With r2SCAN meta-GGA, we obtain for InAu3Sc4 (C2/m, #12) a length of lattice vector a of 8.391 Å, a cell parameter along the b axis of 4.846 Å, a cell length c of 8.406 Å, a crystallographic density D_x of 9.125 g/cm3, a mean NN distance of 2.888 Å and an average bond length from In to its 14 closest atoms of 3.150 Å. Calculations on SrAg7Zn5 (C2) with r2SCAN meta-GGA yield a length of lattice vector a of 10.67 Å, a cell parameter along the b axis of 9.392 Å and a cell length c of 5.187 Å. Calculations on Pd2TmSi2 (I4/mmm, #139) with DFT (PBEsol) yield a length of lattice vector a of 4.095 Å, a cell length c of 9.912 Å, a crystallographic density D_x of 8.753 g/cm3, a mean NN distance of 2.526 Å and a minimum distance between any two atoms of 2.321 Å. Experimentally, it has a = 4.098, c = 9.882 Å. Calculations on Sn substituting for Si (next to 10 Mo) in WMo9Ge4Si2 (P1) (1 in 4) with r2SCAN meta-GGA yield a length of lattice vector a of 4.965 Å, a cell parameter along the b axis of 7.364 Å, a cell length c of 7.426 Å, an average distance from the impurity site to the 10 nearest atoms of 2.795 Å and an atomic volume change ΔΩ/Ω_0 of 1.868 %. With r2SCAN meta-GGA, we obtain for Ta2VRu5 (Pbam) a length of lattice vector a of 5.346 Å, a cell parameter along the b axis of 10.34 Å and a cell length c of 4.227 Å. Calculations on Cu2GeTe3 (Cm, #8) with r2SCAN meta-GGA yield a length of lattice vector a of 7.316 Å, a cell parameter along the b axis of 12.65 Å and a cell length c of 4.290 Å. With r2SCAN meta-GGA, we obtain for PdPtTe2Se2 (P21/c, #14) a length of lattice vector a of 6.449 Å, a cell parameter along the b axis of 6.397 Å and a cell length c of 6.461 Å. Calculations on aluminum-site lead (14-fold site) in Al3Ni2Pt (P4/mmm, #123) (1 in 12) with r2SCAN meta-GGA yield a length of lattice vector a of 2.989 Å, a cell length c of 8.793 Å, an average distance from the impurity site to the 14 nearest atoms of 2.789 Å and an atomic volume change ΔΩ/Ω_0 of 3.639 %.